{"compound": "KNaTa₂O₆", "space_group": "No. 38", "method": "PBEsol", "remark": "without LO-TO splitting", "highest zone-center phonon frequency [cm⁻¹]": 875}
{"compound": "YPtNi₃Pd", "space_group": "No. 74", "method": "PBEsol", "density [g/cm³]": 10.57, "mean distance to the nearest neighbour [Å]": 2.543, "lattice constant a [Å]": 8.053, "lattice constant b [Å]": 8.899, "lattice constant c [Å]": 4.966, "mean distance from the Y site to its 18 nearest neighbours [Å]": 3.126}
{"compound": "L10 TiIr", "system": "under uniaxial strain of +1.6% in the [110] direction", "method": "HSE06", "volume [Å³ per atom]": 14.8, "experiment": "unstrained TiIr (P4/mmm): volume 15.21 Å³/atom (diffraction)"}
{"compound": "CaInSn", "space_group": "P63/mmc", "method": "SevenNet-0 (machine-learned potential)", "formation energy [eV per atom]": -0.44}
{"compound": "TbAuCu₄", "space_group": "No. 216", "system": "same cell size and shape as UAuCu₄", "method": "HSE06", "calculated band gap [eV]": 0.00}
{"compound": "Hf₅Si₃", "space_group": "No. 193", "method": "AM05", "density of states within about 0.4 eV of the Fermi level [states/eV per atom]": 0.484}
{"compound": "Al₅GaSb₅As", "space_group": "No. 1", "method": "PBEsol", "hole mass (harmonic mean over directions) [m_e]": 0.170, "shear modulus (Hill average) [GPa]": 30.76, "Young's modulus (Hill average) [GPa]": 78.01, "Poisson's ratio (Hill average)": 0.268, "Vickers hardness (empirical estimate) [GPa]": 4.645}
{"compound": "Pd₂SiGe₂", "space_group": "No. 160", "method": "PBEsol", "formation energy [eV per atom]": 0.15}
{"compound": "PbTl₂MoWO₈", "space_group": "No. 160", "method": "PBEsol", "remark": "doubtful", "mean electron effective mass [electron masses]": 2.26}
{"compound": "HgCoS₂", "space_group": "No. 194", "method": "MACE-MPA-0 (machine-learned potential)", "remark": "doubtful: it relaxed to a cell whose proportions differ from the given one's by over 8%", "elastic constant C44 [GPa]": 8.30, "Poisson's ratio (Hill average)": 0.360, "longitudinal speed of sound in a polycrystal [km/s]": 2.793, "transverse speed of sound in a polycrystal [km/s]": 1.305, "elastic Debye temperature [K]": 161.1}
{"compound": "CoPtNi6Si8", "space_group": "Pm", "method": "PBEsol", "volume [Å³ per atom]": 12.2}
{"compound": "Sn₃SSe₃Te₂", "space_group": "No. 156", "method": "r2SCAN+rVV10", "formation energy [eV per atom]": -0.33}
{"compound": "LaH₂Br", "space_group": "No. 166", "system": "[11-20]–[0001] shear strain: +2.25%", "method": "vdW-DF", "mean electron effective mass [electron masses]": 3.54}
{"compound": "MoNi₇", "space_group": "No. 187", "system": "+1% biaxial strain in (0001), no Poisson relaxation", "method": "PET-OMat-S (machine-learned potential)", "energy relative to the unstrained cell [meV/atom]": 3.399, "mean in-plane stress, positive in tension [GPa]": 4.729}
{"compound": "MgZnO₂", "space_group": "No. 122", "system": "+0.75% (001) biaxial strain", "method": "PBEsol", "lattice constant a [Å]": 4.576, "lattice constant c [Å]": 9.089, "density [g/cm³]": 4.246, "mean distance to the nearest neighbour [Å]": 1.974, "shortest distance from O to its first shell of neighbours [Å]": 1.971, "longest distance from O to its first shell of neighbours [Å]": 1.983}
{"compound": "Mn3ZnC2", "space_group": "P63/mmc", "system": "no spin", "method": "AM05", "density of states within about 0.4 eV of the Fermi level [states/eV per atom]": 1.165}
{"compound": "PtZn", "space_group": "No. 59", "method": "HSE06", "bulk modulus [GPa]": 167}
{"compound": "Rb5RhSeO2", "space_group": "P4/mmm", "method": "BEEF-vdW", "calculated band gap [eV]": 1.11}
{"compound": "Ca₂Pt₂Zn", "space_group": "No. 71", "method": "r2SCAN", "density of states within about 0.2 eV of the Fermi level [states/eV per atom]": 0.394, "shear modulus (Hill average) [GPa]": 37.34, "Young's modulus (Hill average) [GPa]": 98.07, "Poisson's ratio (Hill average)": 0.313, "longitudinal speed of sound in a polycrystal [km/s]": 4.012, "transverse speed of sound in a polycrystal [km/s]": 2.092}
{"compound": "TiFeO₃", "space_group": "No. 166", "system": "same cell size and shape as TiRuO₃", "method": "v2-sregTM", "net magnetic moment [μB per atom]": 0.54}
{"compound": "B1 NaF", "system": "+1.6% (001) biaxial strain", "method": "TASK", "mean electron effective mass [electron masses]": 0.62}
{"compound": "IrMn₈", "space_group": "No. 139", "method": "PBEsol", "remark": "not the ground state; doubtful", "shear modulus (Hill average) [GPa]": 158.6, "Young's modulus (Hill average) [GPa]": 408.1, "elastic constant C11 [GPa]": 566.0, "elastic constant C12 [GPa]": 144.3, "elastic constant C13 [GPa]": 246.9, "elastic constant C33 [GPa]": 461.4}
{"compound": "PbHgSSe", "space_group": "No. 10", "method": "OFR2", "remark": "doubtful: it includes the strain energy of another functional's geometry", "formation energy [eV per atom]": -0.34}
{"compound": "Nb₃V₃Fe₂", "space_group": "No. 69", "system": "ordering with Fmmm symmetry, 75% of pairs unlike", "method": "r2SCAN", "lattice constant a [Å]": 6.119, "lattice constant b [Å]": 8.497, "lattice constant c [Å]": 8.710, "density [g/cm³]": 7.968, "mean distance to the nearest neighbour [Å]": 2.618}
{"compound": "PbIn₂Se₂Te₂", "space_group": "No. 119", "method": "PBEsol", "formation energy [eV per atom]": -0.22}
{"compound": "Sc₂SbSe", "space_group": "No. 59", "method": "HSE06", "formation energy [eV per atom]": -1.45}
{"compound": "Rb₂CdSnTe₄", "space_group": "No. 121", "method": "HSE06", "calculated smallest direct gap [eV]": 1.974, "hole mass (harmonic mean over directions) [m_e]": 0.736}
{"compound": "Ba₂SrFe₃O₉", "space_group": "No. 164", "system": "[11-20]–[1-100] shear strain: +1.5%", "method": "HSE06", "calculated band gap [eV]": 0.00}
{"compound": "In₅GaP₃Sb₃", "space_group": "No. 156", "system": "under uniaxial strain of -1.2% in the [0001] direction", "method": "PET-MAD-S 1.6 (machine-learned potential)", "volume [Å³ per atom]": 28.9}
{"compound": "Ta₂Pd₂GeSi", "space_group": "No. 26", "method": "r2SCAN", "volume [Å³ per atom]": 15.3}
{"compound": "C₈H₈Br₄", "space_group": "No. 14", "system": "under 0.5 GPa pressure", "method": "r2SCAN+D3(BJ)", "hole mass (harmonic mean over directions) [m_e]": 1.416}
{"compound": "Au₈InSn₂", "space_group": "No. 12", "method": "PBEsol", "formation energy [eV per atom]": -0.07}